At the DFT-LDA level, neutral antisite Al on the Ge sublattice in strontium aluminum germanide (SrAlGe) (P-6m2) (24-atom supercell, referenced to the pure elements) (remark: doubtful: it includes the strain energy of another functional's geometry) shows a formation energy of 0.7 eV.
At the r2SCAN meta-GGA level, a (100)-oriented film of calcium palladium arsenide (CaPd2As2) (with a thickness of about 9 Å, orientation given in the ordered crystal's own axes) shows a WF of 4.2 eV.
At the GGA-PBE level, columbite titanium dioxide shows a calculated direct gap Eg,dir of 2.657 eV. Experiment gives TiO2 (anatase, I41/amd) a smallest direct gap of 3.98 eV (experiment quoted from earlier work).
At the PW91 level, iridium cobalt silicide (IrCoSi2) (P2_1) shows a calculated energy band gap of 0.0 eV.
According to SCAN, a sheet of AlGaSeS has a calculated energy band gap of 2.4 eV.
According to optB88-vdW, ruthenium nickel silicide (RuNiSi2) (P2_1) (remark: doubtful: it includes the strain energy of another functional's geometry) has an E_f of -0.5 eV/atom.
According to GGA-PBEsol, Cd2PCl (11-20) (P3m1) (8.6-Å-thick slab) has an IP of 5.4 eV.
According to GGA-PBEsol, Nb2AsP (Pc) has a calculated density of 7.412 g/cm3, an avg. NN distance rNN of 2.544 Å, a lattice constant a of 4.782 Å, a lattice parameter b of 4.782 Å, a unit-cell parameter c of 6.196 Å and a conventional unit-cell parameter β of 112.7 degrees.